DFT results

At the DFT (r2SCAN) level, SmZnGa3 in I-4m2, #119 shows a ΔHf of -0.5 eV atom⁻¹.
At the DFT (r2SCAN) level, orthorhombic perovskite yttrium indium oxide shows an average volume per atom of 13 Å³/atom. As measured, YInO3 (P63cm) has a volume of 13.86 Å³/atom (diffraction).
At the DFT (r2SCAN) level, hollandite KIr4O8 in C2/m, #12 shows a volumetric mass density of 9.56 g/cm3, a signed distance to the hull of all other phases (positive above) of 40 meV atom⁻¹, a cohesive energy (E_coh) of 4.99 eV atom⁻¹ and a DOS(EF) of 0.28 per eV per atom.
According to hybrid DFT (HSE06), Li2PbYbF6 in Fm-3m, #225 has a computed direct band gap of 2.78 eV and a volumetric mass density of 7.51 g/cm3.
At the r2SCANh level, CsLiZnCl4 in I-4, #82 shows a net magnetization of 0.0 μ_B/atom.
At the PBE+U level, delta-vanadium pentoxide shows an average volume per atom of 11 Å³/atom. Measurements on V2O5 (Pmmn) find a volume of 12.80 Å³/atom (292 K, diffraction).
At the DFT (r2SCAN) level, Fe2OsSi in F-43m, #216 shows a net magnetization of 1.3 μ_B/atom.
At the r2SCAN+U level, LiVSiO5 in C2 shows a ΔHf of -2.6 eV atom⁻¹.